Simulation summary

Crystal	Space group	Theory	Remark	Result	measured
orthorhombic Ca₃Ag₃Al₈	Immm, orthorhombic	r2SCAN	-	absorption of a small sphere in water (400 to 700 nm) 12 μm²/μm³; absorption of a small sphere in water (700 to 1350 nm) 3.8 μm²/μm³	-
C14H11O4Rb	C2/c	r²SCAN+SOC	-	valence spin splitting 0.00 meV; valence spin splitting coefficient α 0.00 eV Å; conduction spin splitting 0.00 meV; conduction spin splitting coefficient α 0.00 eV Å	-
triclinic C₁₄H₁₇N₅OS₂Zn	P-1, triclinic	r²SCAN+rVV10	-	calculated band gap 2.39 eV	-
hexagonal La₃RuBi	P6₃/mmc, hexagonal	r²SCAN+rVV10	-	bulk modulus 44 GPa	-
triclinic C₆H₁₂CuN₆O₁₀	P-1, triclinic	r²SCAN+rVV10	-	hole mass (at 5° from c) 13 m_e	-
tetragonal SrCu₂Zn₉	I4₁/amd, tetragonal	r2SCAN	-	quadrupole coupling size (Cu) 12.4 MHz; highest NQR line (Cu) 6.38 MHz	-
hexagonal YIr₂	P6₃/mmc, hexagonal	r2SCAN	-	wavelength (dip in reflectance) 720 nm; reflectance (dip in reflectance) 58 %	-
rhombohedral BeTe	R-3m, rhombohedral	r²SCAN shifted to the HSE06 gap+SOC	-	calculated onset above band gap 1.50 eV; onset of direct absorption at 10 per μm 4.30 eV; direct absorption at 589 nm 0.00 per μm; efficiency of an ideal solar cell 0.5 μm thick by direct absorption 0.4 %	-
monoclinic C₁₆H₁₄N₄O	P2₁, monoclinic	r²SCAN+rVV10	-	electrons per atom (filled shells, C 2p) 2.8; band centre from the valence band top (filled shells, C 2p) -4.46 eV; electrons per atom (filled shells, H 1s) 0.7; band centre from the valence band top (filled shells, H 1s) -5.95 eV; electrons per atom (filled shells, O 2p) 4.2; band centre from the valence band top (filled shells, O 2p) -4.49 eV	-
tetragonal Gd₃Al₂	P4₂/mnm, tetragonal	r2SCAN	metallic, and in good metals electrons carry most of the heat	bulk over shear modulus 1.54; longitudinal sound speed 4.10 km/s; transverse sound speed 2.42 km/s; mean sound speed 2.68 km/s; Debye temperature 268 K; minimum lattice thermal conductivity 0.56 W/(m K)	-
monoclinic C₆H₁₆Cl₂N₂	P2₁/c, monoclinic	r²SCAN+rVV10	-	volume 9.1 Å³ per atom	volume 9.43 Å³/atom (293 K, diffraction)
hexagonal Ti₆PtBi₂	P-62m, hexagonal	r2SCAN	-	shear modulus 45.0 GPa; Young's modulus 118 GPa; Poisson ratio 0.31; density 8.71 g/cm³; hydrostatic bulk modulus 103 GPa; universal anisotropy index 0.52	-
monoclinic VAu	C2/m, monoclinic	r2SCAN	With all its spins parallel, the crystal lies 33 meV per spin above this order in r2SCAN, which is far less than in the model. So its spins don't follow the model, and none of these values can be relied on	mean spins with what they induce (V) 1.57 μB	-
La4Ir3Ga	Pmm2	r2SCAN	-	plasma frequency 3.11 eV; rms Fermi velocity 4.27 ×10⁵ m/s; resistivity times mean free path 23.2 ×10⁻¹⁶ Ω m²; lowest plasma frequency 2.14 eV; highest plasma frequency 3.50 eV; resistivity times mean free path along best axis 18.9 ×10⁻¹⁶ Ω m²	-
K3BrF2	Immm	r2SCAN	-	r2SCAN gap without the coupling 5.39 eV	-
orthorhombic BaAuInGa₂	Imm2, orthorhombic	r2SCAN	-	elastic constant (C11) 99.3 GPa; elastic constant (C12) 30.3 GPa; elastic constant (C13) 44.0 GPa; elastic constant (C22) 85.3 GPa; elastic constant (C23) 53.1 GPa; elastic constant (C33) 92.8 GPa	-
La8P3OS4	R-3m	r²SCAN+rVV10	-	volume 25.1 Å³ per atom	-
rhombohedral Y₆WO₁₂	R-3, rhombohedral	r2SCAN	-	r2SCAN gap without the coupling 3.49 eV	-
orthorhombic TaVSn	Cmcm, orthorhombic	r2SCAN	-	resistivity times mean free path along worst axis 34.4 ×10⁻¹⁶ Ω m²	-
rhombohedral YZnPS	R-3m, rhombohedral	r²SCAN+rVV10	-	hole mass (in the ab plane) 0.56 m_e; hole mass (along c) 1.2 m_e	-
orthorhombic RbDyZnTe₃	Cmcm, orthorhombic	r²SCAN+rVV10	-	elastic constant (C44) 4.1 GPa; elastic constant (C55) 19.8 GPa; elastic constant (C66) 17.1 GPa	-
tetragonal La₂MgPd₃Ge₄	P-4m2, tetragonal	r2SCAN	-	states at the Fermi level per eV per atom of its element (La 5d) 0.47; states at the Fermi level per eV per atom of its element (La 4f) 0.096; states at the Fermi level per eV per atom of its element (Pd 4d) 0.24; states at the Fermi level per eV per atom of its element (Ge 4s) 0.055; states at the Fermi level per eV per atom of its element (Ge 4p) 0.40	-
rhombohedral FePd₂Ag	R3m, rhombohedral	r2SCAN	-	magnetic moment 0.93 μB per atom	-
orthorhombic Fe₂ZrAl	Pmma, orthorhombic	r2SCAN	-	nearest neighbours (Fe–Fe) 2.40 Å; nearest neighbours (Fe–Al) 2.53 Å; nearest neighbours (Fe–Zr) 2.71 Å	-